First-principles data

## orthorhombic ordered BaHf₀.₅Ti₀.₅RhP₂ (C222, no. 21)
mBEEF results
atomic volume: 21 Å3/atom

## SnPb4Se2Te3 (R3m)
HISS results
atomic volume: 32 Å3/atom

## tetragonal RePt₈ (I4/mmm, no. 139)
GFN1-xTB (tight binding) results
atomic volume: 17 Å3/atom

## rhombohedral PdAlO₂ (R3̄m, no. 166)
SevenNet-0 (machine-learned potential) results
atomic volume: 11 Å3/atom

## rhombohedral ordered Hg₀.₇₅Zn₀.₂₅Se₀.₇₅Te₀.₂₅ (R3m, no. 160)
PET-OMAD-S (machine-learned potential) results
atomic volume: 28 Å3/atom

## ceria (CeO2) (Fm-3m), -1% biaxial strain in the (001) plane
r2SCAN results
atomic volume: 13 Å3/atom
experiment: unstrained CeO2 (Fm-3m): volume = 13.18 Å³/atom (298 K, diffraction)

## trigonal GaB₂N₃ (P3m1, no. 156)
r2SCAN results
atomic volume: 8 Å3/atom

## inverse perovskite La₃InO
HSE06 results
atomic volume: 26 Å3/atom